[HSE06 hybrid DFT] TiCuB (Cmcm): atomic volume = 10.8 A^3/atom
[DFT (PBEsol)] MoNb3C2N2 (P4/mmm): atomic volume = 10.6 A^3/atom
[r2SCAN meta-GGA] NiTa2S6 (P42/mnm): atomic volume = 19.0 A^3/atom
[r2SCAN meta-GGA] TiNbGaAl (Pmmm), +1% biaxial strain in the (100) plane: atomic volume = 16.1 A^3/atom
[DFT (PBEsol)] LiInS (Cmcm): atomic volume = 21.9 A^3/atom
[r2SCAN meta-GGA] ordered Ge0.4Sn0.6 (R3m), +3% biaxial strain in the (0001) plane: atomic volume = 31.6 A^3/atom
[MS-PBEl] Cu2HgGeTe2SSe (Cm): atomic volume = 25.2 A^3/atom
[r2SCAN meta-GGA] Ti3Sn (Pm-3m), -1.6% biaxial strain in the (001) plane: atomic volume = 17.8 A^3/atom
[r2SCAN meta-GGA] MoCr7 (I4/mmm): atomic volume = 11.9 A^3/atom
[DFT-LDA] ordered MgSe0.5Te0.5 (I-42d): atomic volume = 28.6 A^3/atom
[DFT (PBEsol)] Ba3SrAsBiO (Imm2): atomic volume = 32.8 A^3/atom
[Tersoff (force field)] zinc blende Si0.5Ge0.5, +3.6% biaxial strain in the (111) plane: atomic volume = 22.5 A^3/atom
[PET-OMat-S (machine-learned potential)] PbSi3C6 (Cm), at 10 GPa: atomic volume = 10.4 A^3/atom
[MACE-MPA-0 (machine-learned potential)] ordered AlAs0.5Sb0.5 (R3m), +2% uniaxial strain along [0001]: atomic volume = 26.6 A^3/atom
[r²SCAN+SOC] Ti2NbC2 (C2/c): atomic volume = 12.5 A^3/atom
[r2SCAN meta-GGA] Ba10CaLa (I4/mmm): atomic volume = 60.0 A^3/atom
[PET-MAD-S 1.6 (machine-learned potential)] SrSe3 (Pc): atomic volume = 29.0 A^3/atom
[revPBE0] HfZrRh2As2 (P-4m2): atomic volume = 18.5 A^3/atom
[DFT (PBEsol)] L12 ZrPt3 (Pm-3m): atomic volume = 15.9 A^3/atom [measured: volume 15.88 Å³/atom (diffraction)]
[MS-B86bl] ordered Nb0.25Ta0.75 (Immm), at 8 GPa: atomic volume = 17.1 A^3/atom
[DFT (PBEsol)] ordered Rb1.25Na0.75S (Pm): atomic volume = 29.8 A^3/atom
[r²SCAN+SOC] Mg2ZnCdTe4 (Pm): atomic volume = 32.8 A^3/atom
[SevenNet-0 (machine-learned potential)] LaLiSTe (R-3m), +1.5% biaxial strain in the (10-10) plane: atomic volume = 28.1 A^3/atom
[AM05] CaLa2Ir (R3m), at 6 GPa: atomic volume = 29.9 A^3/atom
[PET-OMat-S (machine-learned potential)] In2Te (C2/m) (remark: doubtful): atomic volume = 32.2 A^3/atom
[DFT (PBEsol)] Cs2Zn2SnTe4 (C2/m): atomic volume = 34.6 A^3/atom
[r²SCAN+SOC] HfTiMoNi (P4mm): atomic volume = 15.8 A^3/atom
[r2SCAN meta-GGA] CrMo2Ir6Zn3 (Cmmm): atomic volume = 13.9 A^3/atom
[DFT-LDA] InGa2N3 (P3m1): atomic volume = 12.5 A^3/atom
[DFT-LDA] TiTe3 (P4/mmm): atomic volume = 27.3 A^3/atom
[MACE-MPA-0 (machine-learned potential)] MgGa2SeSTe2 (P1): atomic volume = 29.1 A^3/atom
[r2SCAN meta-GGA] MgHfAsP (P2/m): atomic volume = 19.6 A^3/atom